- alpha-LiSiNO, uniaxial [010] strain of -2.4%: GGA-PBE maximum distance from N to its first-shell neighbors 1.775 Å, mean lateral strain ε_lat 0.392 %
- HfWCo (Fmmm), biaxially strained by -1.5% in the (100) plane: GGA-PBEsol (remark: doubtful) strain-induced change in total energy 9.187 meV atom⁻¹
- BaTaO3 (Pm-3m): GGA-PBE Hill shear modulus 96.52 GPa, polycrystalline Young's modulus (Hill) 245.2 GPa, elastic stiffness coefficient c11 336.4 GPa, elastic stiffness coefficient c12 98.19 GPa, elastic stiffness coefficient c44 83.84 GPa, Poisson's ratio (Voigt–Reuss–Hill average) 0.270
- La2PtSnO6 (R-3): GGA-PBEsol V/N 13.6 Å³/atom
- SnPb3C2Ge2 (P3m1): GGA-PBE E_form 0.92 eV/atom
- metacinnabar (HgS): B3PW91 calculated lowest direct band-gap energy E_dir 0.378 eV; vs observed: HgS (F-43m): optical gap = 0.54 eV (film, absorption edge from transmission and reflection)
- Ga2AlSbAs2 (P3m1): r²SCAN V/N 24.9 Å³/atom
- Ta2O5 (Cmmm), (100)-plane biaxial strain: +1%, cell clamped out of plane: r²SCAN directionally averaged hole effective mass (harmonic mean) 2.187 mₑ, strain-induced change in total energy 4.811 meV atom⁻¹, mean in-plane stress σ_∥ (positive = tensile) 5.865 GPa
- CuI, 2D slab: GGA-PBEsol EA 2.58 eV
- tetragonal BaO2 (I4/mmm), biaxially strained by -0.8% in the (100) plane: GGA-PBEsol calculated lowest direct band-gap energy E_dir 2.057 eV
- ScInN2 (P4/mmm): r²SCAN crystallographic density D_x 6.432 g/cm3, mean nearest-neighbor separation 2.290 Å, a-axis length 3.238 Å, cell parameter along the c axis 4.623 Å, mean distance d_avg of the 6 nearest atoms from the Sc site 2.297 Å
- CoNiSi2As2 (R3m): LDA V/N 14.0 Å³/atom
- Ga2AlN3 (I-4m2): PBEsol0 calculated band gap 4.21 eV; vs observed: Ga2AlN3 (alloy, P63mc): band gap = 4.09 eV (film, photoluminescence peak)
- Pb2Ru2O5 (P4/mmm): GGA-PBEsol calculated band gap 0.00 eV
- Zr5CN4 (C2/m), biaxially strained by +1.6% in the (100) plane: r²SCAN V/N 12.6 Å³/atom
- InAlSb2 (P3m1): PBEsol+D3(BJ) calculated band gap 0.32 eV
- VMo2N3 (P-6m2): GGA-PBEsol V/N 9.3 Å³/atom
- KNbO3 (P4mm), uniaxial [110] strain of -2.25%: GW (G0W0@PBE) calculated lowest direct band-gap energy E_dir 3.704 eV
- Pb2ZrTaO6 (P4/mmm), at p = 4 GPa: r²SCAN V/N 13.6 Å³/atom
- LaPbAlTiO6 (P42/mmc): r²SCAN directionally averaged hole effective mass (harmonic mean) 0.895 mₑ, energy per atom referenced to the F-43m atomic arrangement 13.21 meV atom⁻¹
- PdCuSn2 (P3m1), on the lattice of AuCuSn2: GGA-PBEsol average DOS within approximately ±0.4 eV of the Fermi level 0.432 states/eV per atom
- WMoS2Se2 (P-6m2): PBE+D3(BJ) (remark: doubtful) static dielectric constant κ 13.5
- Sn4SeTe3 (P4/mmm), biaxially strained by -3% in the (001) plane: HSE06 (remark: doubtful: the step to a band edge, which was taken from another method's bands, may not hold here) calculated band gap 0.00 eV
- RuMoN2 (R-3m), at p = 6 GPa: LDA average DOS within approximately ±0.2 eV of the Fermi level 0.659 states/eV per atom, Fermi velocity averaged over the Fermi surface 4.832 10⁵ m/s
- PbSi3C2Ge2 (P3m1): LDA average DOS within approximately ±0.2 eV of the Fermi level 0.144 states/eV per atom
- GeSi7 (Cmm2): HSE06 calculated lowest direct band-gap energy E_dir 0.999 eV
- WCrN (P4/nmm), uniaxial [110] strain of +1%: PET-OMat-S (machine-learned potential) strain-induced change in total energy 2.166 meV atom⁻¹, longitudinal stress in uniaxial tension (+) or compression (−) 6.301 GPa
- H2NiSO5 (C2/c), +2% strain along [001], no Poisson relaxation: GGA-PBE largest local spin magnetic moment μ_spin 1.640 μB, strain-induced change in total energy 1.040 meV atom⁻¹, longitudinal stress in uniaxial tension (+) or compression (−) 2.325 GPa
- Ba2CaTi3O9 (Cmmm), [001], [100] shear strain component = +1.2%: GGA-PBEsol (remark: doubtful) directionally averaged hole effective mass (harmonic mean) 1.166 mₑ
- Mo2SeTe3 (P3m1), uniaxial [0001] strain of +1.6%: rev-vdW-DF2 V/N 24.4 Å³/atom
- HfZrS4, 2D slab, +1.5% equibiaxial in-plane strain: HSE06 calculated lowest direct band-gap energy E_dir 2.157 eV
- 4H-SiC, relaxed from P63mc: WC incompressibility 219 GPa; vs observed: bulk modulus = 220 GPa (4H, 300 K)